First-principles data

crystal, space group, system, method, remark, result, experiment
trigonal SiGe7, P3m1, "In dopant on a Ge site (In(Ge)) (site 6 of 7), 1 of 63 replaced", GGA-PBEsol, -, cell parameter a 3.989 Å; lattice parameter c 13.07 Å; average nearest-neighbor distance at the 4-coordinate dopant site 2.542 Å; ΔV/V (per-atom volumes) 0.595 %, -
rhombohedral SrTiO3, R3m, -, GGA-PBE, -, cell parameter a 5.581 Å; lattice parameter c 6.859 Å; density ρ 4.939 g/cm^3; mean distance to the closest neighbouring atom 2.059 Å; average bond length from Sr to its 12 closest atoms 2.796 Å, "SrTiO3 (tausonite, cubic perovskite, Pm-3m): density 5.12 g/cm³"
CuInO2, R3m, "(11-20) surface, 5.2 Å film", GGA-PBE, -, surface energy γ 0.6 J/m², -
trigonal SiSSe, P3m1, "2D sheet, 1L", PBE+D3(BJ), -, electron band mass 0.25 m0, -
monoclinic Zn4S2SeTe, Pm, "neutral Zn vacancy (V(Zn)) (site 2 of 4), calculated in a cell of 32 atoms", DFT-LDA, -, net μ_spin per cell 0.002 Bohr magnetons; maximum site-projected spin moment 0.001 Bohr magnetons, -
monoclinic Zn2ZrTiO6, C2/m, -, PW91, doubtful: the cell and its end members may not have kept one structure, formation energy referenced to the C2/m phases of ZnZrO3 and ZnTiO3 18.86 meV/atom, -
monoclinic GaAlO3, C2/m, -, DFT-LDA, -, calculated electronic band gap 3.4 eV, "GaAlO3 (alloy, R-3c): band gap 6.45 eV (film, XPS energy-loss onset)"
C49-TiSi2, -, -, revPBE, -, density of states N(E) averaged over approximately E_F ± 0.2 eV 0.264 states/eV per atom, -
In2Ga2AlP5, R3m, "(11-20) surface, 6.0 Å film", r2SCAN meta-GGA, -, electron affinity χ 4.8 eV, -
monoclinic SnPtS4, C2/m, -, DFT-LDA, doubtful: it includes the strain energy of another functional's geometry, E_f -0.5 eV/atom, -
rhombohedral ZnGeBr6, R3, -, HSE06@PBE, -, calculated minimum direct band gap 2.432 eV, -
orthorhombic In3Ga2As4Sb, Imm2, -, MACE-MPA-0 (machine-learned potential), -, mean atomic volume 29 Å³ per atom, -
trigonal SiC2, P-3m1, -, PET-OMat-S (machine-learned potential), -, mean atomic volume 9 Å³ per atom, -
tetragonal Co2ZrSi2, I4/mmm, "(100) slab, 3.7 Å thick layer", GGA-PBE, doubtful: it includes the strain energy of another functional's geometry, surface energy γ 2.4 J/m², -
tetragonal NbN, I4_1md, "(110) slab, 17.5 Å thick layer", GGA-PBE, -, ionization potential 2.9 eV, -
frohbergite (FeTe2), -, -, DFT-LDA, -, mean atomic volume 20 Å³ per atom, volume 21.44 Å³/atom (diffraction)
monoclinic CsH2PO4, P2_1/m, -, GGA-PBEsol, -, E_f -1.9 eV/atom, formation enthalpy -374 kcal/mol (298 K)
trigonal In2SeS, P3m1, -, HSE06 hybrid DFT, -, calculated electronic band gap 1.3 eV, -
rhombohedral RbBe2BO3F2, R32, "neutral B vacancy (V(B)), 36-atom host supercell, chemical potentials taken from the elemental phases", r2SCAN meta-GGA, -, ΔE_f 12.2 eV, -
2H-WTe2, P6_3/mmc, "2D sheet, layer count 2", GGA-PBE, -, ionization potential 3.9 eV, -
tetragonal Ga2PN, P-4m2, -, CHGNet 0.3.0 (machine-learned potential), -, mean atomic volume 16 Å³ per atom, -
hexagonal In2ScAlO6, P-6m2, "neutral Sc vacancy (V(Sc)), calculated in a cell of 40 atoms", GGA-PBEsol, -, net μ_spin per cell 2.996 Bohr magnetons; maximum site-projected spin moment 0.464 Bohr magnetons, -
Cr2PAs, Pmn21, "(100) surface, 4.7 Å film", PET-OMat-S (machine-learned potential), -, surface energy γ 1.6 J/m², -
orthorhombic Ba4SnPbO8, Cmmm, -, SevenNet-l3i5 (machine-learned potential), -, E_f -2.2 eV/atom, -